{"compound": "wurtzite GaP", "space_group": "P63mc", "observed": "GaP (P63mc): a = 3.839, c = 6.34 Å (nanostructure, powder X-ray diffraction); GaP (zinc-blende, F-43m): density 4.129 g/cm³ (X-ray density from lattice constant)", "method": "GGA-PBE", "a-axis length [Å]": 3.883, "c-axis lattice parameter [Å]": 6.398, "mass per unit volume [g/cm3]": 4.003, "mean nearest-neighbour distance [Å]": 2.382, "shortest Ga nearest-neighbour distance [Å]": 2.382, "first-shell Ga bond distance (max.) [Å]": 2.393}
{"compound": "HfZr2TiO8", "space_group": "C2/m", "method": "GGA-PBEsol", "lowest q = 0 optical phonon frequency ν_opt (minus sign if imaginary) [1/cm]": 77.85, "ε∞ (isotropic average)": 5.671, "isotropically averaged refractive index n(λ → ∞)": 2.381}
{"compound": "GeTiO4", "space_group": "P312", "system": "biaxially strained by -0.5% in the (0001) plane", "method": "r²SCAN", "electron band mass [m_0]": 1.91}
{"compound": "Cr3B4", "space_group": "Immm", "system": "biaxially strained by +3% in the (100) plane", "method": "optB86b-vdW", "density of states within about 0.2 eV of the Fermi energy [states/eV per atom]": 0.689, "E_strained − E_unstrained [meV atom⁻¹]": 27.78, "average of the two in-plane principal stresses (tension taken as positive) [GPa]": 18.19}
{"compound": "WMoTe4", "space_group": "P-6m2", "method": "GGA-PBE", "remark": "doubtful", "directional harmonic mean hole mass ⟨1/mh*⟩⁻¹ [m_0]": 0.557}
{"compound": "TiO2", "space_group": "P3121", "system": "-0.5% uniaxial strain along [11-20]", "observed": "unstrained TiO2 (phase not stated): density 4.26 g/cm³", "method": "r²SCAN", "a-axis length [Å]": 5.709, "c-axis lattice parameter [Å]": 6.288, "mass per unit volume [g/cm3]": 2.249, "mean nearest-neighbour distance [Å]": 1.808, "shortest Ti nearest-neighbour distance [Å]": 1.807, "first-shell Ti bond distance (max.) [Å]": 1.809}
{"compound": "Te-I", "system": "biaxially strained by +0.8% in the (0001) plane", "observed": "unstrained Te (crystalline tellurium, P3121): highest zone-centre phonon 142 cm⁻¹ (Raman scattering)", "method": "r2SCAN+D3(BJ)", "remark": "without LO-TO splitting", "top zone-centre optical mode [1/cm]": 140}
{"compound": "alpha-GeS", "system": "uniaxially strained by +1% along [001]", "observed": "unstrained GeS (Pnma): volume 20.48 Å³/atom (diffraction)", "method": "DFT-LDA", "average volume per atom [A^3/atom]": 18.9}
{"compound": "BiSbS3", "space_group": "C2/m", "method": "PBE+D3(BJ)", "average volume per atom [A^3/atom]": 24.0}
{"compound": "schafarzikite-type NiSb2O4", "method": "DFT-LDA", "remark": "not the ground state; doubtful: it includes the strain energy of another functional's geometry", "formation energy from the elements [eV atom⁻¹]": -1.27}
{"compound": "Al3Ga4As7", "space_group": "R3m", "method": "PET-MAD-S 1.6 (machine-learned potential)", "lowest q = 0 optical phonon frequency ν_opt (minus sign if imaginary) [1/cm]": 35.66}
{"compound": "hexagonal Gd2O3", "observed": "Gd2O3 (Ia-3): formation enthalpy -1817.1 kJ/mol (298 K)", "method": "GGA-PBEsol", "formation energy from the elements [eV atom⁻¹]": -3.56}